formula  symmetry  system  expt.  method  remark  result
Ta2ZrN3(10-10) surface  P-62m  9.2 Å thin film  -  DFT-PBE  -  avg. NN distance r_NN 2.074 Å; film thickness t from the outermost nuclear positions 8.465 Å; shortest nearest-neighbor distance 1.931 Å
In3PAsSb(010) surface  Cm  4.4 Å thin film  -  WC  -  ionization energy 5.01 eV
ordered Sn0.5Ge0.5S0.5Te0.5(010) surface  Cm  8.4 Å thin film  -  PET-MAD-S 1.6 (machine-learned potential)  -  specific surface energy 0.29 J m⁻²
NbMo5  Cmmm  (010) surface, 8.9 Å film  -  DFT-PBEsol  -  work function Φ 4.64 eV
Sc2ZnGeO6  R3  F atom occupying an O lattice site (FO) (4-fold site), x_F = 16.7%  -  DFT-PBE  doubtful  length of lattice vector c 14.67 Å; per-atom volume change ΔV/V_0 3.773 %
AgCuSn  I4/mmm  (100) surface, 8.2 Å film  -  DFT-r2SCAN  -  calculated VBM–CBM gap 0.00 eV
rock-salt YSb  Fm-3m  -  a = 6.163 Å (rock salt, powder XRD refinement)  DFT-PBE  -  a 6.206 Å
AgInTe2  R3m  -  -  DFT-PBE  -  a 4.662 Å; length of lattice vector c 22.46 Å
TaNiAl2  I-4m2  -  -  DFT-PBE  doubtful: it includes the strain energy of another functional's geometry  E_form -0.20 eV per atom
ordered Hf0.5Zr0.5O2(010) surface  P21/m  7.1 Å thin film  -  DFT-PBE  -  ionization energy 5.78 eV
AlN  Fm-3m  -  a = 4.04 Å (rocksalt); AlN (point group 6mm, P63mc): density 3.26 g/cm³  DFT-PBEsol  -  a 4.045 Å; mass density 4.113 g/cm^3; avg. NN distance r_NN 2.023 Å; shortest nearest-neighbor distance 2.023 Å
Sn4Ge2HfSiO16  Fmmm  -  -  MACE-MPA-0 (machine-learned potential)  -  cell volume per atom 11.3 Å³/atom
HfMoN2  P-6m2  (11-20) surface, 5.9 Å film  -  PET-OMat-S (machine-learned potential)  -  specific surface energy 1.10 J m⁻²
rhombohedral MoS2  -  freestanding sheet, 2L  -  HSE06@PBE  -  calculated VBM–CBM gap 1.77 eV
ordered Sn0.2Ge1.2Si1.6Pb  Pm  -  -  TPSS  doubtful: it includes the strain energy of another functional's geometry  E_form 0.34 eV per atom
B3 AlSb(110) surface  -  6.6 Å thin film  -  DFT-r2SCAN  -  avg. NN distance r_NN 2.666 Å; film thickness t from the outermost nuclear positions 4.870 Å; shortest nearest-neighbor distance 2.653 Å
Ta2O5  Cmmm  W atom occupying a Ta lattice site (WTa), x_W = 12.5%  -  DFT-PBE  doubtful  total spin moment per cell 0.376 μB; largest local magnetic moment (spin contribution) 0.220 μB
KZn4As3  P4/mmm  neutral antisite Zn on the As sublattice (ZnAs) (8-fold site), 32 atoms per supercell, pure elements as reference  -  DFT-r2SCAN  -  E_form 1.26 eV
Ga6Se5S  -  As atom occupying a Se lattice site (AsSe) (site 5 of 5) in a sheet, substituted fraction x = 1/15  -  DFT-r2SCAN  doubtful  ionization energy 5.85 eV
Si2N2O  Cmc21  neutral vacant N site (VN), 30-atom host supercell  -  DFT-PBEsol  -  mean outward relaxation of the nearest neighbours around the defect -0.087 Å; largest displacement of a host atom 0.281 Å
NbW3S8  Pmm2  P atom occupying a S lattice site (PS) (site 3 of 4), substituted fraction x = 1/16  -  PBE+D3(BJ)  -  a 3.198 Å; lattice constant b 11.85 Å; length of lattice vector c 5.545 Å; average nearest-neighbor distance at the 3-coordinate dopant site 2.428 Å; per-atom volume change ΔV/V_0 -0.621 %
CsICl2  R-3m  Te atom occupying an I lattice site (TeI), substituted fraction x = 1/8  -  PBE+D3(BJ)  doubtful: it includes the strain energy of another functional's geometry  substitution energy E_sub 1.37 eV
ordered LiTa0.5Nb0.5O3(11-20) surface  R-3  10.4 Å thin film  -  DFT-PBEsol  doubtful: it includes the strain energy of another functional's geometry  specific surface energy 1.21 J m⁻²
ordered MgSi0.5Ge0.5O3  Cm  -  -  DFT-PBEsol  -  E_form -2.55 eV per atom
ordered Al1.5In0.5NAs  P3m1  -  -  RPBE  -  electronic density of states near the Fermi level (within about 0.4 eV) 0.100 states/eV per atom
CsCl-type RuSi  Pm-3m  Pd atom occupying a Ru lattice site (PdRu), x_Pd = 6.25%  -  DFT-PBEsol  -  a 2.919 Å; average nearest-neighbor distance at the 8-coordinate dopant site 2.570 Å; per-atom volume change ΔV/V_0 0.910 %
GeTi2O6  C2  -  -  PET-MAD-S 1.6 (machine-learned potential)  -  cell volume per atom 16.7 Å³/atom
Ta2NbN3(10-10) surface  P-62m  18.0 Å thin film  -  DFT-PBE  -  work function Φ 4.72 eV
BeZnS2  R3m  -  -  DFT-PBE  -  calculated E_g^dir 3.336 eV
CaMg2Sb2(0001) surface  P-3m1  22.4 Å thin film  -  DFT-PBE  -  ionization energy 3.58 eV
cubic Laves phase LaRu2  -  neutral vacant Ru site (VRu), 24-atom simulation cell, Ru-rich chemical potentials  -  PET-OMat-S (machine-learned potential)  -  E_form 0.94 eV
tetragonal perovskite NaTaO3  -  -  -  DFT (LDA)  -  mean electronic dielectric constant ε_∞ 5.375